Crystal; Space group; Case; experimental value; Functional; Remark; Result
MgCdCaO3; C2/m; -; -; PBEsol; -; "shear modulus (Hill average) 33.42 GPa; Young's modulus (Hill average) 90.81 GPa; highest zone-centre vibration of the computed cell 537.2 cm⁻¹; Poisson's ratio (Hill average) 0.359; longitudinal speed of sound in a polycrystal 5.856 km/s; transverse speed of sound in a polycrystal 2.749 km/s"
MnS; I4̄m2; -; MnS (α, Fm-3m): ordered moment 5 μB (for Mn, 4.2 K); PBE; -; largest spin moment on one atom 4.020 μB
zircon-type LuPO₄; -; -; volume 11.40 Å³/atom (diffraction); PBEsol; -; volume 11.5 Å³ per atom
bcc Cr; -; neutral point defect V_{Cr}, 32-atom supercell; -; rev-vdW-DF2; -; density of states within about 0.4 eV of the Fermi level 0.797 states/eV per atom
CdZnTe2; Cm; (010) surface, 4.4 Å film; -; HSE06@PBE; -; theoretical smallest direct gap 2.862 eV
GaAl₂SbAs₂; I4̄m2; (100) facet, 8.4-Å-thick slab; -; r²SCAN; -; electron affinity 4.04 eV
BiSbI₆; P312; -; -; PBE+D3(BJ); -; lowest optical phonon at the zone centre (negative if imaginary) 34.05 cm⁻¹
ordered BaZr₀.₂₅Ti₀.₇₅O₃; Im3̄m; -; -; PBE; doubtful: it includes the strain energy of another functional's geometry; energy of mixing from BaTiO3 and BaZrO3 in the Pm-3m structure 5.383 meV/atom
TaVN₂; P6̄m2; -; -; PET-MAD-S 1.6 (machine-learned potential); -; elastic constant C44 231.2 GPa
Be3Zn3Se3TeS2; P31m; -; -; HSE06@PBE; -; theoretical band gap 3.56 eV
cubic perovskite SrTaO3; Pm-3m; neutral Sr-on-Ta antisite, 40-atom cell, from the pure elements; -; PET-OMat-S (machine-learned potential); -; defect formation energy 1.13 eV
CaFe2PAs; I4mm; (100) surface, 7.8 Å film; -; LDA; doubtful; work function 4.36 eV
GaAl2N3; R3; Sn substituting for Ga (site 1 of 2), 1 in 8; -; PBE; -; "lattice constant a 5.499 Å; lattice constant c 15.44 Å; mean distance from the doped site to its 4 nearest neighbours 2.145 Å; change in volume per atom 2.029 %"
Ti₂ReB₂; P4/mbm; neutral point defect Bᵢ, 30-atom supercell; -; optB88-vdW; -; density of states within about 0.4 eV of the Fermi level 0.298 states/eV per atom
AlGaP2; P-4m2; neutral Ga-on-Al antisite, 32-atom cell, from the pure elements; -; PBEsol; -; defect formation energy 0.39 eV
Hf₄C₃N; R3̄m; -; -; SevenNet-l3i5 (machine-learned potential); -; volume 12.4 Å³ per atom
LiAgBiNbO₆; R3; -; -; MACE-MPA-0 (machine-learned potential); doubtful: the cell and its end members may not have kept one structure; energy of mixing from Li2BiNbO6 and Ag2BiNbO6 in the R3 structure 12.30 meV/atom
ordered Ge₀.₅Si₀.₅O₂; Cmmm; (010) facet, 12.3-Å-thick slab; -; HSE06@PBE; -; electron affinity 4.75 eV
WReO6; P4/mmm; Nb substituting for W, 1 in 4; -; PET-MAD-S 1.6 (machine-learned potential); -; substitution energy -1.03 eV
WSTe; R3m; sheet, 1 layer; -; PBE+D3(BJ); -; mean electron mass 0.62 electron masses
SnGeSiN₄; Pm; point defect Sb_{Ge} (site 1 of 2), 1/4 substitution; -; PBE; doubtful; substitution energy 2.92 eV
LaCu2In; Fm-3m; (110) surface, 7.2 Å film; -; r²SCAN; -; theoretical band gap 0.00 eV
Ta₂C; Fd3̄m; (001) facet, 6.6-Å-thick slab; -; r²SCAN; -; work function 4.15 eV
LiAg₃; I4/mmm; (100) facet, 3.9-Å-thick slab; -; PBE+D4; doubtful: it includes the strain energy of another functional's geometry; surface energy 1.22 J/m²